hexagonal Li₄InGe (space group P6̄m2, #187) was studied in PBE, where its volume equals 17 A^3/atom.
Within HSE06@PBE, tetragonal Ca₃PbF₈ (space group P4/mmm, #123) (+5.4% shear strain between [110] and [001]) is found to have a calculated band-gap energy of 6.0 eV.
L21 Cu₂NiSn was studied in PBE, where its volume equals 14 A^3/atom. As measured, it has a volume of 13.26 Å³/atom (diffraction).
Within PET-MAD-S 1.6 (machine-learned potential), tetragonal W₂MoPd₃Si₃ (space group I4mm, #107) (remark: doubtful: it relaxed to a cell whose proportions differ from the given one's by over 8%) is found to have a bulk modulus K of 214 GPa.
tetragonal SnSiGe₂ (space group P4̄m2, #115) was studied in HSE06, where its calculated band-gap energy equals 0.5 eV.
Within r²SCAN, monoclinic Ge₃C (space group C2/m, #12) (+2% biaxial strain in the (010) plane, other dimensions held) is found to have an average nearest-neighbour interatomic distance of 1.961 Å, a shortest bond length from Ge to its first coordination sphere of 2.055 Å and a distance from Ge to its farthest first-shell neighbor of 2.183 Å.
orthorhombic CuSn₄ (space group Ccce, #68) (+1.5% biaxial strain in the (010) plane) was studied in PBE, where its volume equals 25 A^3/atom.
orthorhombic SnCSi₂O₈ (space group Cmmm, #65) was studied in MACE-MPA-0 (machine-learned potential), where its wavenumber of the lowest-lying optical phonon at the Brillouin zone centre (negative if imaginary) equals -585.1 1/cm.
Within PBE, tetragonal potassium hexabromostannate(IV) (+2.4% biaxial strain in the (001) plane) is found to have a lattice parameter a of 7.732 Å, a c-axis lattice parameter of 10.96 Å, a crystallographic density D_x of 3.430 g/cc, an average nearest-neighbour interatomic distance of 2.840 Å, a shortest bond length from Sn to its first coordination sphere of 2.647 Å and a distance from Sn to its farthest first-shell neighbor of 2.660 Å. When unstrained K2SnBr6 (phase not stated) is measured, the density is 3.783 g/cm³.
Within r²SCAN, La2NiLiSb4 (space group P-4m2) is found to have a volume of 25 A^3/atom.
trigonal ZrSi₅C₆ (space group P3m1, #156) was studied in LDA, where its m_e* equals 0.31 m₀.
tetragonal Ge₂Si (space group I4̄m2, #119) (+2% biaxial strain in the (110) plane) was studied in Tersoff (force field), where its volume equals 22 A^3/atom.
kesterite-type copper zinc tin sulfide (-1% uniaxial strain along [001]) was studied in PBE, where its calculated band-gap energy equals 0.2 eV.
monoclinic SnGeSiN₄ (space group Pm, #6) was studied in r²SCAN, where its calculated smallest valence-to-conduction band gap at the same k-point equals 1.948 eV.
Within revPBE+D3(BJ), KHgBr3 (space group R3c) (remark: doubtful) is found to have a harmonic mean of the directional hole effective masses of 0.806 m₀.
Within rev-vdW-DF2, tetragonal PbSnO₂ (space group P4mm, #99) is found to have a lattice parameter a of 3.921 Å, a c-axis lattice parameter of 4.935 Å, a crystallographic density D_x of 7.833 g/cc and an average nearest-neighbour interatomic distance of 2.259 Å.
trigonal HfTiN₂ (space group P3̄m1, #164) was studied in WC, where its density of states within about 0.2 eV of the Fermi energy equals 0.425 states/eV per atom and its average Fermi velocity equals 4.047 10⁵ m/s.
Within PBE, CsKNiF6 (space group F-43m) is found to have a volume of 19 A^3/atom.
Within PBE+U, Mg2YVO6 (space group Cmcm) is found to have a net magnetization of 0.0 μB/atom.
Within PET-OMat-S (machine-learned potential), trigonal Co₇Pd₃ (space group P3m1, #156) (-0.5% uniaxial strain along [1-100]) is found to have a strain energy per atom of 0.227 meV atom⁻¹ and a uniaxial stress σ (positive in tension) of -1.168 GPa.
Within r²SCAN, tetragonal BaCo₂F₈ (space group I4/mmm, #139) is found to have a net magnetization of 0.0 μB/atom.
Within PBEsol, ZrGe2SiO8 (space group C2/m) is found to have a calculated smallest valence-to-conduction band gap at the same k-point of 2.232 eV.
Within PBE, monoclinic Mg₇ZnO₈ (space group P2/m, #10) (+1.5% biaxial strain in the (010) plane) (remark: without LO-TO splitting) is found to have an ω_max(Γ) of 628 1/cm.
tetragonal YSi₂NbO₈ (space group I4̄, #82) was studied in SevenNet-l3i5 (machine-learned potential), where its elastic stiffness coefficient c44 equals 53.85 GPa.